With r²SCAN+D3(BJ), we obtain for a 2D sheet of UB$_{2}$O$_{6}$ in C2 (1 layer thick) a cleaving energy of 0.37 J/m2. Calculations on NbTi$_{2}$CN$_{2}$ in I4/mmm with r2SCAN yield a volume per atom of 10.1 Å^3/atom. With r2SCAN, we obtain for Pd$_{6}$ScY$_{3}$Mg$_{2}$ in I4mm a transverse acoustic velocity v$_{T}$ in polycrystalline form of 2.173 km s⁻¹ and a Debye characteristic temperature from elastic data of 272.2 K. With r2SCAN, we obtain for Ag2GeS3 in Cc an orientationally averaged effective hole mass (harmonic average) of 0.513 m_e. With r2SCAN, we obtain for Al$_{2}$AgCo$_{2}$ in R3m a max. atomic spin moment m$_{s}$ of 1.657 Bohr magnetons. With HSE06, we obtain for a neutral calcium vacancy in AlGa$_{3}$Pt$_{4}$Ca$_{2}$ in P$\bar{4}$m2 (periodic cell with 30 atoms) a DOS within ~0.4 eV of E$_{F}$ of 0.338 states/eV per atom. With LDA, we obtain for a sulfur atom occupying an arsenic lattice site (site 1 of 2) in Al$_{4}$InAs$_{2}$Sb$_{3}$ in R3m (12.5% S-doped) (remark: doubtful: the moment doesn't fit the electron count, so bands are partly filled on this k-mesh) a calculated highest occupied to lowest unoccupied eigenvalue gap of 0.000 eV. With PBEsol, we obtain for Mn$_{2}$GdSi$_{2}$ in I4/mmm a net spin moment of 2.07 μ_B/atom. In the lab, it shows a saturation moment per atom of 0.9 μB (tetragonal ThCr2Si2-type, 5 K, vibrating sample magnetometry). Calculations on AlCdSbSe in R3m with PET-OMAD-S (machine-learned potential) yield a lowest optical phonon frequency at Γ (imaginary shown as negative) of 40.28 cm-1. With PBEsol, we obtain for Sr4RhPt in C2/c a formation energy from the elements of -0.39 eV/atom. Calculations on an aluminum atom occupying a gallium lattice site in Ga$_{4}$NPAs$_{2}$ in I$\bar{4}$2m (sublattice concentration 1/16) with r²SCAN+rVV10 yield a ΔE$_{sub}$ of -0.72 eV. With HSE06, we obtain for a neutral nitrogen vacancy (next to 3 Nb and 3 Ti) in Nb$_{3}$Ti$_{2}$CN$_{4}$ in P$\bar{6}$m2 (pure-element reservoirs, 40-atom supercell) (remark: doubtful: it includes the strain energy of another functional's geometry) a defect formation enthalpy ΔH$_{f}$ of 3.29 eV. With LDA, we obtain for the (11$\bar{2}$0) surface of Zn$_{2}$Ca$_{2}$SiGe in P$\bar{6}$m2 (8.4 Å thick) an ionization potential (IP) of 3.83 eV. With r2SCAN, we obtain for a neutral oxygen vacancy (site 6 of 8) in Ti$_{4}$La$_{3}$CaO$_{12}$ in Pm (periodic cell with 40 atoms) an average outward relaxation of the first-neighbor shell around the defect of -0.008 Å and a largest atomic shift in the host crystal of 0.099 Å. Calculations on AuAg$_{3}$Ta$_{6}$ in Amm2 with r2SCAN yield a volume per atom of 17.5 Å^3/atom. Calculations on TlCl$_{2}$Br in Cm with vdW-DF-cx yield a m$_{e}$* of 0.53 m_e. Calculations on Sn$_{4}$Pd$_{2}$Sb in R$\bar{3}$m with HSE06 yield a DOS within ~0.2 eV of E$_{F}$ of 0.442 states/eV per atom. With MACE-MPA-0 (machine-learned potential), we obtain for a neutral zinc vacancy (14-fold site) in SnZn$_{8}$Cu$_{4}$ in C2/m (pure-element reservoirs, 26-atom supercell) a defect formation enthalpy ΔH$_{f}$ of 0.50 eV. With HSE06, we obtain for the (11-20) surface of CoPt2Ni in R-3m (5.3 Å film) a WF of 4.63 eV. With rev-vdW-DF2, we obtain for TaPd2 in Immm (remark: doubtful: it includes the strain energy of another functional's geometry) a formation energy from the elements of -0.47 eV/atom. Calculations on Pu$_{2}$O$_{2}$S in P$\bar{3}$m1 with TASK yield a max. atomic spin moment m$_{s}$ of 5.071 Bohr magnetons. Calculations on a potassium atom occupying a rubidium lattice site in Cr$_{2}$GaRbO$_{8}$ in C2/m (sublattice concentration 1/4) with HSE06 (remark: doubtful: it includes the strain energy of another functional's geometry) yield a ΔE$_{sub}$ of 0.08 eV. Calculations on a neutral selenium antisite on the tungsten site (site 2 of 2) in CrW$_{2}$S$_{4}$Se$_{2}$ in P3m1 (pure-element reservoirs, 36-atom supercell) with LDA (remark: doubtful: it includes the strain energy of another functional's geometry) yield a defect formation enthalpy ΔH$_{f}$ of 6.49 eV. Calculations on Ag$_{3}$AsO$_{4}$ in P$\bar{4}$3n with AM05 yield a DOS within ~0.4 eV of E$_{F}$ of 0.301 states/eV per atom. With PET-OMAD-S+D3(BJ) (machine-learned potential), we obtain for AgScSrSeTe$_{2}$ in Cmcm a volume per atom of 24.7 Å^3/atom. With r²SCAN+D3(BJ), we obtain for a tellurium atom occupying a selenium lattice site (site 2 of 3) in Ba$_{2}$GeSe$_{4}$ in P2$_{1}$/m (sublattice concentration 1/16) a calculated widest band gap in the vicinity of the Fermi level of 1.782 eV and a calculated highest occupied to lowest unoccupied eigenvalue gap of 1.782 eV. Calculations on a sulfur atom occupying an oxygen lattice site (next to 4 La) in MoLa$_{6}$O$_{12}$ in R$\bar{3}$ (sublattice concentration 1/24) with RS-DDH yield a calculated widest band gap in the vicinity of the Fermi level of 3.997 eV and a calculated highest occupied to lowest unoccupied eigenvalue gap of 3.997 eV. With PBEsol, we obtain for a sodium atom occupying a calcium lattice site in CaCsHF$_{2}$ in P4/mmm (sublattice concentration 1/6) a ΔE$_{sub}$ of 4.17 eV. Calculations on a neutral Sn-on-Ge antisite in Sn3GeSi2 in I-4m2 (30-atom cell) with r2SCAN yield an average outward relaxation of the first-neighbor shell around the defect of 0.128 Å and a largest atomic shift in the host crystal of 0.128 Å. With SevenNet-0 (machine-learned potential), we obtain for NiPtFe in C2 a formation energy from the elements of -0.15 eV/atom. Calculations on Ga$_{2}$SeS in Imm2 with PET-OMat-S+D3(BJ) (machine-learned potential) yield a volume per atom of 23.0 Å^3/atom. Calculations on the (110) surface of Hf2VPt in P4/mmm (4.6 Å film) with vdW-DF2 yield a WF of 4.22 eV.